When Nd₆Ge₃Se₁₄ (space group #143) is calculated with r²SCAN+rVV10, the compression modulus is 61 GPa. When the Y₆Ga₃O₂ (101) surface (space group #139) is calculated with r²SCAN+rVV10, the work function Φ is 2.60 eV. When Rh2NbGa (space group I4/mmm) is calculated with r2SCAN meta-GGA, the shear modulus is 77 GPa and the Young's modulus is 208 GPa. We ran BEEF-vdW, on RPBE's structures on the HfZr₃ (404̄1) surface (space group #191) (slab: large) and found that its H adsorption energy (BEEF-vdW) is -0.74 eV. We ran r2SCAN meta-GGA on Cs₂CaCl₄ (space group #139) and found that its shear modulus is 9 GPa and its Young's modulus is 23 GPa. We ran r²SCAN+rVV10 on Li3Sc5S8 (space group R-3m) and found that its E_f is -2.09 eV/atom. We ran an optimally tuned hybrid (PBE-based) on Ca2(O2)F2 (space group C2/m) and found that its theoretical band gap indirectness (E_dir − E_g) from the optimally tuned hybrid is 0.53 eV, its tuned short-range exact-exchange mixing parameter is 39.4 % and its quadratic spread of the Wannier function used to tune the functional is 1.81 Å². When ZnFeGe₂O₆ (space group #15) is calculated with r²SCAN+U, the largest atomic magnetic moment is 3.48 μB, the magnetic polarization J is 0.00 T and the energy of the lowest non-ferromagnetic order relative to the ferromagnetic state is -2 meV per magnetic atom. We ran r²SCAN+rVV10 on the Li₂CuSb (111) surface (space group #216) and found that its surface energy per unit area is 0.71 J m-2. When a substitutional vanadium impurity at the silicon site in Cu₂ZnSiTe₂Se₂ (space group #5) is calculated with the study of a defect (r²SCAN, against HSE06's band edges), the formation energy of the defect with the Fermi level at mid-gap, under growth conditions that favour it is 1.10 eV. When Sc₄GaTe₃ (space group #13) is calculated with r²SCAN+rVV10, the E_f is -1.19 eV/atom. When TlSmS₂ (space group #166) is calculated with r²SCAN+rVV10, the compression modulus is 51 GPa. When In₄GeS₃ (space group #139) is calculated with r2SCAN meta-GGA, the magnetic moment per atom is 0.00 Bohr magnetons per atom. When Li₂ZrN₂ (lithium zirconium nitride) (space group #164) is calculated with HSE06 hybrid DFT, the theoretical minimum direct band gap is 3.55 eV and the theoretical band gap including spin-orbit coupling is 2.76 eV. When ZrSe2 (P-3m1) is measured, the band gap is 1.18 eV. When ZrSe₂ (zirconium diselenide) (space group #166) is calculated with HSE06 hybrid DFT, the theoretical energy band gap is 1.02 eV. When Zn₁₆Si₁₆Sb₃₁N (space group #1) (nonmagnetic calculation) is calculated with HSEsol, the cell volume per atom is 26.3 Å³/atom. When NiRuGa₂ (space group #123) is calculated with RPA on RPBE's orbitals, for r²SCAN's lowest face, the RPA surface energy is 1.69 J m-2. When a neutral aluminum vacancy defect (Vac_Al) in Sr₃Al₃N₅ (space group #2) (Al-rich regime) is calculated with r2SCAN meta-GGA, the E_f is 7.39 eV. We ran r²SCAN+rVV10 on Cu₆ZnGe (space group #123) and found that its E_f is -0.03 eV/atom. We ran r²SCAN+rVV10 on the NaSr₃NbO₆ (112̄0) surface (space group #167) and found that its depth of the conduction band minimum below the vacuum level in semilocal DFT is 0.01 eV and its VBM depth below vacuum (semi-local functional) is 3.89 eV. We ran r2SCAN meta-GGA on the kagome Fe₃Sn₂ (101̄1) surface and found that its work function Φ is 4.58 eV. When CaMn₅I₁₂ (space group #12) is calculated with r²SCAN+U+rVV10, the cell volume per atom is 35.0 Å³/atom. We ran r2SCAN meta-GGA on SiTe (space group Cmc21) and found that its shear modulus is 14 GPa and its Young's modulus is 35 GPa. When Y₂ZrO₅ (space group #62) is calculated with r2SCAN meta-GGA, the density is 5.08 g/cm³, the formation energy ΔE_cp relative to the most competing phases is 77 meV atom⁻¹ and the cohesive energy is 7.29 eV/atom. We ran r2SCAN meta-GGA on the CuNbO₃ (110) surface (space group #12) and found that its H₂ adsorption energy ΔE_ads in the molecular state from r2SCAN is -0.07 eV. When ScTi₄N₅ (space group #71) is calculated with r2SCAN meta-GGA, the shear modulus is 194 GPa and the Young's modulus is 472 GPa. We ran r²SCAN+rVV10 on the Cd₂SnSiP₄ (103) surface (space group #82) and found that its surface energy per unit area is 0.96 J m-2. We ran r2SCAN meta-GGA on Ho₆CoSb₂ (space group #189) and found that its cell volume per atom is 26.3 Å³/atom. We ran r2SCAN meta-GGA on YCuAl (space group P-62m) and found that its magnetic moment per atom is 0.00 Bohr magnetons per atom. We ran r2SCAN meta-GGA on Au₈Sn₃ (space group #2) and found that its E_f is -0.03 eV/atom. We ran HSE06 hybrid DFT on Sn₄TeS₃ (space group #6) and found that its theoretical minimum direct band gap is 1.07 eV and its theoretical band gap including spin-orbit coupling is 0.66 eV. We ran r²SCAN+rVV10 on Ag₂HgSiSeS₃ (space group #8) and found that its E_f is -0.38 eV/atom.